| crystal | space group | system | functional | volume per atom [Å³ per atom] | expt. |
|---|---|---|---|---|---|
| ordered CdSe0.25Te0.75 | P-4m2, #115 | - | MACE-MPA-0 (machine-learned potential) | 35 | - |
| Cd7S5Se2 | R3m, #160 | - | PET-MAD-S 1.6+D3(BJ) (machine-learned potential) | 26 | - |
| TiO2-II | Pbcn, #60 | under uniaxial strain of +1.6% in the [001] direction | Buckingham (force field) | 10 | unstrained TiO2 (P42/mnm): volume = 10.39 Å³/atom (300 K, diffraction) |
| YTiO3 | P63/mmc | - | MACE-MPA-0 (machine-learned potential) | 13 | YTiO3 (Pnma): volume = 11.47 Å³/atom (127 K, diffraction) |
| NaBiO2 | P63/mmc | - | PET-OMat-S+D3(BJ) (machine-learned potential) | 19 | NaBiO2 (C2/c): volume = 15.60 Å³/atom (diffraction) |
| ScLuAl2O6 | P2_1/c, #14 | - | SevenNet-l3i5 (machine-learned potential) | 11 | - |
| TiV2NbO8 | Pmmm, #47 | - | PET-OMat-S (machine-learned potential) | 11 | - |
| Bi2O2Se | I4/mmm, #139 | - | PET-OMAD-S (machine-learned potential) | 18 | volume = 18.49 Å³/atom (diffraction) |
| InGaO3 | R-3, #148 | under uniaxial strain of -0.8% in the [1-100] direction | PBEsol | 11 | unstrained InGaO3 (P63/mmc): volume = 11.42 Å³/atom (diffraction) |
| HfNb | Pm-3m, #221 | - | PBEsol | 19 | - |
| EuIr2As2 | P3_221, #154 | - | PBE+U | 21 | - |
| rock-salt InN | Fm-3m, #225 | - | optB88-vdW | 13 | InN (P63mc): volume = 15.39 Å³/atom (diffraction) |
| Cd6S3Se2Te | Cm, #8 | under uniaxial strain of +1% in the [100] direction | Stillinger-Weber (force field) | 27 | - |
| SnHfO3 | R-3, #148 | biaxially strained by -1.5% in the (0001) plane | rev-vdW-DF2 | 17 | - |
| Hf4ZrNbN6 | P3m1 | +1.5% biaxial strain in the (0001) plane | PET-OMat-S (machine-learned potential) | 12 | - |
| B-Ta2O5 | C2/c | - | PET-OMat-S (machine-learned potential) | 12 | Ta2O5 (Pmmm): volume = 12.73 Å³/atom (diffraction) |
| In3P2As | Imm2, #44 | - | PET-OMAD-S+D3(BJ) (machine-learned potential) | 26 | - |
| tetragonal perovskite SrRuO3 | I4/mcm, #140 | under uniaxial strain of +1.5% in the [100] direction | PBEsol | 12 | unstrained SrRuO3 (Pnma): volume = 12.08 Å³/atom (diffraction) |
| Mg2HgZn3S6 | P3m1, #156 | - | PBEsol | 21 | - |
| Ca2FeMoBi4 | P-4m2, #115 | P = 3 GPa | MACE-MPA-0 (machine-learned potential) | 25 | - |
| ordered In0.375Ga0.625N | Pm, #6 | biaxially strained by +1.5% in the (001) plane | MACE-MPA-0 (machine-learned potential) | 13 | - |
| Cs2Pb2Cl3I3 | P-4m2 | at 3 GPa | r²SCAN+rVV10 | 39 | - |
| PdPtTe2 | P-3m1, #164 | - | r2SCAN | 22 | - |
| ordered AlTe0.5Se0.5 | R3m, #160 | - | PET-OMAD-S+D3(BJ) (machine-learned potential) | 26 | - |